Within PBE0@PBE, orthorhombic O6Si2Zr (C222) (+3.6% (001) biaxial strain) is found to have a calculated bandgap of 7.4 eV. Within HSE06@PBE, SiGe (Cm) (+1.5% shear strain between [001] and [010]) is found to have a calculated bandgap of 1.0 eV. Experiment gives Si0.5Ge0.5 (alloy, amorphous) an optical gap of 1.45 eV (film, hydrogenated a-Si,Ge:H, about 50 at.% Ge, glow discharge, Tauc plot). Within GFN1-xTB (tight binding), trigonal MoSe4W (P-3m1) (remark: doubtful: it relaxed to a cell whose proportions differ from the given one's by over 8%) is found to have a calculated bandgap of 1.0 eV. In the lab, Mo0.5W0.5Se2 (monolayer, P63/mmc) shows an optical gap of 1.65 eV (monolayer, 12 K, photoluminescence). Within PBE+D3(BJ), tetragonal MgO2Sn (P4mm) (external pressure of 3 GPa) is found to have a calculated bandgap of 1.0 eV. Within HSE06+D3(BJ), trigonal As2CdO6 (P-31m) ((0001) plane strained biaxially by +3%, remaining dimensions unchanged) is found to have a calculated bandgap of 3.3 eV. cubic GeO4Si (F-43m) (at the lattice parameters of ZrSiO4) was studied in hybrid DFT (HSE06), where its calculated bandgap equals 3.3 eV. Within hybrid DFT (HSE06), rhombohedral Li2MgMn3O8 (R-3m) is found to have a calculated bandgap of 3.4 eV. Within DFT (PBEsol), rhombohedral AlIn2O6Sc (R3) is found to have a calculated bandgap of 2.6 eV. 1T-HfSe2 was studied in GW (G₀W₀@PBEsol), where its calculated bandgap equals 0.8 eV. Experimentally, it has a band gap of 1.1 eV. cubic KNbO3 (Pm-3m) (+2.4% [111] uniaxial strain) was studied in HSE03, where its calculated bandgap equals 2.4 eV. Within DFT (PBE), tetragonal AlInP2 (P-4m2) (-0.8% (001) biaxial strain) is found to have a calculated bandgap of 1.6 eV. Measurements on In0.5Al0.5P (zincblende random alloy, F-43m) find a smallest direct gap of 2.6 eV (film, low-temperature optical absorption). Within DFT (PBEsol), tetragonal Bi6NaY (P4/mmm) (uniaxial strain ∥ [001]: +2.25%, transverse dimensions constant) is found to have a calculated bandgap of 0.0 eV.